Computed values

- orthorhombic ordered W0.5Mo0.5Rh (Pmm2, no. 25): r²SCAN lattice constant a 2.739 Å, lattice constant b 4.415 Å, lattice constant c 4.813 Å
- La2Pd3ZnSn4 (C222): PBEsol lattice constant a 6.354 Å, lattice constant b 6.366 Å, lattice constant c 10.96 Å
- orthorhombic Pd3Se (Cmcm, no. 63), bromine atom occupying a selenium lattice site, 1-in-8 replacement: r²SCAN lattice constant a 7.764 Å, lattice constant b 5.592 Å, lattice constant c 6.158 Å, mean distance from the doped site to its 6 nearest neighbours 2.534 Å, change in volume per atom 0.265 %
- antiperovskite Rb3AuO (Pm-3m): r²SCAN lattice constant a 5.509 Å [experimental value: a = 5.501 Å (X-ray diffraction)]
- rhombohedral NiCuAl2 (R3m, no. 160): r²SCAN lattice constant a 2.721 Å, lattice constant c 24.44 Å, density 5.601 g/cm³, mean distance to the nearest neighbour 2.473 Å, shortest distance between two atoms 2.414 Å
- Hg4Zn2Se3Te3 (Pm), As substituting for Se (site 1 of 3), 1 in 6: r²SCAN lattice constant a 7.530 Å, lattice constant b 4.357 Å, lattice constant c 10.88 Å, mean distance from the doped site to its 4 nearest neighbours 2.487 Å, change in volume per atom -0.879 %
- monoclinic Zn3GeTe2F6 (C2, no. 5): r²SCAN lattice constant a 12.85 Å, lattice constant b 7.031 Å, lattice constant c 4.533 Å, β of the conventional cell 94.61 °
- monoclinic Hf2Ta3VC6 (C2/m, no. 12): r²SCAN lattice constant a 10.51 Å, lattice constant b 3.165 Å, lattice constant c 8.977 Å, density 12.60 g/cm³, mean distance to the nearest neighbour 2.199 Å, β of the conventional cell 115.5 °
- orthorhombic In7P3As3Sb (Imm2, no. 44), tellurium atom occupying a phosphorus lattice site (site 2 of 3), 1-in-6 replacement: r²SCAN lattice constant a 4.362 Å, lattice constant b 4.353 Å, lattice constant c 43.02 Å, mean distance from the doped site to its 4 nearest neighbours 2.900 Å, change in volume per atom 3.594 %
- zinc-blende CdS (F-43m), I substituting for S, 3.7% I: r²SCAN lattice constant a 5.919 Å, mean distance from the doped site to its 4 nearest neighbours 2.976 Å, change in volume per atom 2.105 %
- ZnIn4Ga5 (P1), Tl substituting for Ga (site 2 of 5), 1 in 15: PBEsol lattice constant a 5.740 Å, lattice constant b 6.632 Å, lattice constant c 6.836 Å, mean distance from the doped site to its 9 nearest neighbours 3.135 Å, change in volume per atom 2.099 %
- tetragonal MgCdHg2S4 (I-42m, no. 121), thallium atom occupying a cadmium lattice site, 1-in-8 replacement: r²SCAN lattice constant a 5.882 Å, lattice constant c 11.64 Å, mean distance from the doped site to its 4 nearest neighbours 2.709 Å, change in volume per atom 0.799 %
- inverse Heusler Mn2CoAl (F-43m, no. 216), sodium atom occupying an aluminum lattice site, 1-in-8 replacement: PBEsol (remark: doubtful) lattice constant a 5.676 Å, mean distance from the doped site to its 8 nearest neighbours 2.495 Å, change in volume per atom 1.598 %
- cubic CrFe4Rh (F-43m, no. 216), gold atom occupying a rhodium lattice site, 1-in-4 replacement: PBEsol (remark: doubtful) lattice constant a 6.540 Å, mean distance from the doped site to its 16 nearest neighbours 2.765 Å, change in volume per atom 1.444 %
- trigonal Sn2Si9C (P3m1, no. 156), phosphorus atom occupying a silicon lattice site (site 6 of 9), 1-in-27 replacement: r²SCAN lattice constant a 3.843 Å, lattice constant c 19.15 Å, mean distance from the doped site to its 4 nearest neighbours 2.339 Å, change in volume per atom -0.398 %
- Sn2OFBr (C2/m): PBEsol lattice constant a 5.648 Å, lattice constant b 12.30 Å, lattice constant c 5.683 Å
- Ga3N2P (R3), Mn substituting for Ga (next to 3 N and 1 P), 1 in 24: HSE06 lattice constant a 5.927 Å, lattice constant c 16.62 Å, mean distance from the doped site to its 4 nearest neighbours 2.226 Å, change in volume per atom -0.110 %
- AuCu2Sn3 (P63/mmc): PBEsol lattice constant a 4.184 Å, lattice constant c 15.54 Å
- keatite (SiO2) (P43212), F substituting for O (site 1 of 3), 1 in 24: HSE06 lattice constant a 7.553 Å, lattice constant c 8.804 Å, change in volume per atom -1.754 %
- tetragonal U2N2Te (I4/mmm, no. 139), carbon atom occupying a nitrogen lattice site, 1-in-10 replacement: PBEsol lattice constant a 3.830 Å, lattice constant c 12.35 Å, mean distance from the doped site to its 4 nearest neighbours 2.239 Å, change in volume per atom -0.054 %
- ZrTi3Zn8 (P3m1): r²SCAN lattice constant a 5.073 Å, lattice constant c 8.203 Å
- cubic LaY3Po4 (Pm-3m, no. 221): r²SCAN lattice constant a 6.425 Å
- tetragonal TiAl (titanium aluminide) (I4_1/amd, no. 141): r²SCAN lattice constant a 3.842 Å, lattice constant c 8.791 Å, density 3.832 g/cm³, mean distance to the nearest neighbour 2.716 Å, shortest distance between two atoms 2.716 Å [experimental value: TiAl (P4/mmm): density 3.91 g/cm³]
- rhombohedral MnNi2Al4 (R-3m, no. 166): PBEsol lattice constant a 4.040 Å, lattice constant c 19.51 Å